DFT results

HSE06 gives an I_S center (site 2 of 3) in Sr2SiS4 [#11] (1 out of 16) a length of lattice vector a of 6.656 Å, a lattice parameter b of 6.755 Å, a lattice parameter c of 8.388 Å, a mean shortest interatomic distance from the doping site of 3.058 Å and a ΔV/V (per-atom volumes) of 4.508 %.
PET-OMat-S (machine-learned potential) predicts that MgAg2Cu [I-4m2] has a C44 of 40.54 GPa and a Poisson's ratio νH in the Hill approximation of 0.366.
r²SCAN gives a film, in (100) orientation, of Ca2CuFeO3S (t ≈ 8 Å, outermost Fe atoms replaced with Mn) a largest local magnetic moment (spin contribution) of 3.805 μ_B.
r²SCAN gives an Ir_Zn center in stannite Cu2ZnGeTe4 (1 out of 5) (remark: doubtful) a substitutional energy of 1.86 eV.
PBEsol gives Zr2TiRuN4 [P21/m] a near-Fermi-level density of states (DOS, window half-width ≈ 0.4 eV) of 0.266 states/eV per atom, a polycrystalline shear modulus in the Voigt-Reuss-Hill approximation of 157.5 GPa, a Hill-averaged Young's modulus of 399.1 GPa, a Poisson's ratio νH in the Hill approximation of 0.267, a polycrystalline longitudinal sound velocity of 8.058 km/s and a S-wave velocity of the polycrystalline material of 4.541 km/s.
r2SCAN+D3(BJ)-ATM predicts that the (1 1 0) facet of TiCu2Ga [#225] (8.4 Å thick film) has a vacuum work function of 4.70 eV.
MS0 predicts that a Te_Hg× center in HgTeSe2 [#12] (relative to the pure elements, supercell of 36 atoms) (remark: doubtful: it includes the strain energy of another functional's geometry) has a defect formation energy of 1.16 eV.
HSE06 gives the (0 0 1) facet of PbPo (lead polonide) [#225] (9.9 Å thick film) a calculated bandgap energy of 0.87 eV.
PBEsol gives CaVF4 [#109] a largest local magnetic moment (spin contribution) of 2.356 μ_B.
r²SCAN predicts that delafossite ScAgO2 [#166] has a length of lattice vector a of 3.204 Å and a lattice parameter c of 18.60 Å. Experimentally, it has a = 3.211, c = 18.538 Å (3-layer polytype, powder).
LDA gives Hg3Zn2Te5 [F222] a calculated gap between the highest occupied and lowest unoccupied levels of 0.000 eV.
HSE06 predicts that a V_Tl× center in cubic thallium manganese trichloride (supercell of 30 atoms) has a calculated largest energy gap near the Fermi level of 4.151 eV and a calculated gap between the highest occupied and lowest unoccupied levels of 0.000 eV.
MS-B86bl gives the (110) surface of RhCoAl2 [Fm-3m] (8.2 Å film) a near-Fermi-level density of states (DOS, window half-width ≈ 0.2 eV) of 0.573 states/eV per atom.
HSE06 gives a V_F× center in RaCdSbF [#129] (supercell of 32 atoms) a calculated largest energy gap near the Fermi level of 0.383 eV and a calculated gap between the highest occupied and lowest unoccupied levels of 0.000 eV.
LDA gives a neutral As vacancy (site 6 of 8) in In3AlAs4 [R3m] (48-atom cell) (remark: doubtful) a net spin magnetisation per cell of 0.340 μ_B and a largest local magnetic moment (spin contribution) of 0.077 μ_B.
r²SCAN predicts that the (1 1 0) facet of MgTiIrAl [#216] (13.1 Å thick film) has a vacuum work function of 4.11 eV.
GAM gives the (1 1 0) facet of Nb10C7 [#12] (9.7 Å thick film) a vacuum work function of 3.77 eV.
HSE06 gives the (1 0 0) facet of ordered SnS0.2Se0.8 [#139] (8.4 Å thick film) an electron affinity χ of 3.65 eV.
r²SCAN predicts that a Si_Ge center (site 2 of 3) in Ti3Ta3Ge4 [#5] (1 out of 12) has a length of lattice vector a of 9.548 Å, a lattice parameter b of 9.623 Å, a lattice parameter c of 3.494 Å, a mean distance between the dopant and its 9 nearest neighbours of 2.611 Å and a ΔV/V (per-atom volumes) of -0.411 %.
LDA gives a two-dimensional (2D) nanosheet of CoSeS [#156] (1L) a near-Fermi-level density of states (DOS, window half-width ≈ 0.2 eV) of 0.507 states/eV per atom.
r2SCAN+rVV10 gives the (0 1 0) facet of Sc3RhCo2Ge3 [#38] (11.0 Å thick film) a calculated bandgap energy of 0.00 eV.
HSE06 predicts that Ba2Mg4Sn3Sb [#115] (remark: doubtful) has a near-Fermi-level density of states (DOS, window half-width ≈ 0.4 eV) of 0.194 states/eV per atom.
SevenNet-0 (machine-learned potential) predicts that Ga substituting for Al in γ-TiAl [P4/mmm] (1 in 16) has a substitutional energy of -0.14 eV.
TM predicts that an Ag_Rh center in V6RhGa [#200] (1 out of 4) has a near-Fermi-level density of states (DOS, window half-width ≈ 0.4 eV) of 1.164 states/eV per atom.
HSE06 gives HgIn2S4 (mercury thioindate) [#141] a calculated largest energy gap near the Fermi level of 1.429 eV and a calculated gap between the highest occupied and lowest unoccupied levels of 1.429 eV. When HgIn2S4 (spinel, Fd-3m) is measured, the band gap is 2.0 eV (300 K, direct, optical).
HSE06 predicts that the (1 1 0) facet of Fr2NaInF6 [#225] (9.5 Å thick film) has a calculated bandgap energy of 6.77 eV.
HISS gives the (0 0 1) facet of Rb2K2OBr2 [#139] (8.6 Å thick film) (remark: doubtful: it includes the strain energy of another functional's geometry) a specific surface energy of 0.08 J m⁻².
PET-OMat-S (machine-learned potential) predicts that Mg substituting for Co in Ta2Co [I4/mcm] (1 in 8) has a substitutional energy of 3.07 eV.
PBEsol gives the (10-11) facet of α2-trititanium aluminide (10.1 Å thick film) a vacuum work function of 4.03 eV.
HSE06 predicts that Sr3MoO6 [#148] has a length of lattice vector a of 9.789 Å and a lattice parameter c of 11.45 Å.
PET-MAD-S 1.6 (machine-learned potential) predicts that Sc5GeTe4 [#87] has a formation energy per atom of -1.30 eV per atom.
HSE06 gives a film, in (10-10) orientation, of Sr2CaAg6 (thickness ≈ 7 Å, indexed as {11-20} in the underlying hexagonal cell, Au substituted for the outermost Ag) a calculated bandgap energy of 0.00 eV.